Lattice constant a: theory against experiment

UIr2 (Fd-3m): calculated: DFT (PBEsol) 7.431 Å | experiment: 7.495 Å (C15); 7.496 Å (MgCu2 type); 7.494 Å (MgCu2 type)
Mg2CeCu9 (P63/mmc): calculated: DFT-LDA 4.902 Å | experiment: 5.05 Å (hexagonal, ordered CeNi3-derived, 300 K, powder x-ray diffraction)
ScAl3C3 (P63/mmc): calculated: DFT (PBE) 3.361 Å; r2SCAN meta-GGA 3.346 Å; DFT (PBEsol) 3.345 Å | experiment: 3.355 Å
Ba2GdTaO6 (I4/m): calculated: PBE+U 6.032 Å | experiment: 5.997 Å (tetragonal)
V5S4 (I4/m): calculated: DFT (PBEsol) 8.857 Å; r2SCAN meta-GGA 8.93 Å | experiment: 8.988 Å (diffraction)
melilite-type K2CoV2O7: calculated: r2SCAN meta-GGA 8.42 Å; PBE+U 8.578 Å | experiment: 8.457 Å (powder X-ray diffraction)
Heusler LaCu2In: calculated: DFT (PBEsol) 6.775 Å; r2SCAN meta-GGA 6.853 Å | experiment: 6.856 Å (diffraction)
SiO2 (P3121): calculated: DFT-LDA 4.877 Å | experiment: 4.91 Å (α-quartz)
HfCo2 (Fd-3m): calculated: DFT-LDA 6.697 Å; r2SCAN meta-GGA 6.789 Å; DFT (PBEsol) 6.769 Å | experiment: 6.918 Å (C15 Cu2Mg type); 6.896 Å (C15, 298 K); 6.908 Å (MgCu2 type)
BaTaS3 (P63/mmc): calculated: r2SCAN meta-GGA 6.923 Å; DFT (PBE) 6.935 Å; DFT (PBEsol) 6.78 Å | experiment: 6.826 Å (2H-BaNiO3 type); 6.846 Å (X-ray diffraction)
NaCl-type YbSe: calculated: PBE0 5.962 Å; DFT (PBEsol) 5.722 Å; revTPSS 5.757 Å; DFT (PBE) 5.85 Å; r2SCAN meta-GGA 5.823 Å | experiment: 5.932 Å (NaCl type, 298 K)
half-Heusler LuPdBi: calculated: r2SCAN meta-GGA 6.615 Å; DFT (PBEsol) 6.557 Å | experiment: 6.566 Å (half-Heusler (MgAgAs type), powder, X-ray diffraction)
SmCoSi (P4/nmm): calculated: DFT (PBEsol) 3.875 Å | experiment: 4.01 Å (PbFCl type)
FeCr2S4 (Fd-3m): calculated: DFT (PBEsol) 9.696 Å | experiment: 9.989 Å (spinel); 9.966 Å (daubreeite, spinel type, 298 K, X-ray diffraction)
MgYTl (P-62m): calculated: DFT (PBE) 7.564 Å; r2SCAN meta-GGA 7.53 Å | experiment: 7.505 Å (diffraction)
Rh6BSn4 (P63/mmc): calculated: r2SCAN meta-GGA 5.614 Å | experiment: 5.6 Å (diffraction)